Calculated properties

formula; space group; case; functional; remark; volume per atom [Å^3/atom]; measured
Cd2Zn2S3Se; R3m; -; PET-MAD-S 1.6+D3(BJ) (machine-learned potential); -; 22.8; -
yttrium copper tin sulfide YCuSnS3; P2_1/m, monoclinic; -; HSE06; -; 22.1; -
C18H10Cl2N2O4; P2_1/c, monoclinic; under 6 GPa pressure; BEEF-vdW; -; 8.8; C18H10Cl2N2O4 (P21/c) at ambient pressure: volume 10.73 Å³/atom (305 K, diffraction)
La-Pd-In-Ga compound LaPdIn4Ga2; P4/mmm, tetragonal; -; PBEsol; -; 22.2; -
Zr4HfTaMo2C8; C2/m; -; r2SCAN; -; 11.9; -
La5Y3Sb8; R-3m; +2.25% biaxial strain in the (0001) plane; PET-OMAD-S (machine-learned potential); -; 32.3; -
Co4Mn3; R-3m; -; r2SCAN; -; 10.1; -
Hf6GeAs2; P-6, hexagonal; -; r2SCAN; -; 19.1; -
W4Ru5Ag; C2/m; -; PET-MAD-S 1.6 (machine-learned potential); -; 14.7; -
C4Cl3CoO4Ge; R3; at 1.5 GPa; optB88-vdW; -; 17.2; -
tin lead oxide Sn3Pb5O8; Cm, monoclinic; -; MACE-MPA-0 (machine-learned potential); -; 21.0; -
KNaBeGeCl6; R3, rhombohedral; (0001)-plane biaxial strain: +1%; r2SCAN; -; 28.1; -
C7H8N4Te; P2_1, monoclinic; (010)-plane biaxial strain: -3%; r²SCAN+D3(BJ); -; 10.8; -
ytterbium indium carbide Yb3InC; Pm-3m, cubic; -1% axial strain in the [111] direction; r2SCAN; -; 24.6; -
barium copper gold arsenide Ba4CuAuAs2; P4/mmm, tetragonal; -; PBEsol; -; 30.2; -
Fe3Sn; P63/mmc; -; PBEsol; -; 13.2; volume 13.98 Å³/atom (diffraction)
hafnium cobalt selenide Hf6CoSe2; P-62m, hexagonal; +1.6% axial strain in the [1-100] direction; rVV10; -; 19.4; -
B2 VRu; Pm-3m, cubic; atoms initially in the CsCl-type arrangement; r2SCAN; -; 13.4; volume 13.50 Å³/atom (diffraction)
La-Ag-Zn compound LaAgZn2; Fm-3m, cubic; -; rSCAN; -; 20.7; -
lithium zinc aluminum selenide LiZn2AlSe4; I-4, tetragonal; -; HSE06; -; 23.0; -
C20H8N2S4; P2_1, monoclinic; under 3 GPa pressure; rev-vdW-DF2; -; 10.4; C20H8N2S4 (P21) at ambient pressure: volume 12.16 Å³/atom (298 K, diffraction)
La2S2Te; Immm, orthorhombic; -; r2SCAN; -; 36.1; -
NiAs-type ScTe; P63/mmc; -2.4% uniaxial strain along [11-20]; MS1; -; 25.5; -
C3H5N9; P-1, triclinic; -; PET-OMAD-S+D3(BJ) (machine-learned potential); -; 9.5; volume 9.92 Å³/atom (150 K, diffraction)
CdHg4Se3Te2; Cm, monoclinic; -; BEEF-vdW; -; 34.2; -
VCr5RhNi; Pmm2; -; PET-OMat-S (machine-learned potential); -; 12.1; -
manganese chromium iron silicide Mn3Cr5Fe3Si5; R3m, rhombohedral; (0001)-plane biaxial strain: -3%; PBEsol; doubtful; 10.6; -
Pd-In compound Pd6In; R-3, rhombohedral; -; PET-OMat-S (machine-learned potential); -; 16.1; -
infinite-layer YNiO2; -; -; PBEsol; -; 11.2; -
In4Sb3Se; Cmmm, orthorhombic; -; MACE-MPA-0 (machine-learned potential); -; 27.7; -
Mn-W compound Mn5W4; P-3m1, trigonal; -; PET-OMat-S (machine-learned potential); -; 13.4; -
K2SeF2Cl4; I4/mmm; -; HSE06; -; 25.1; -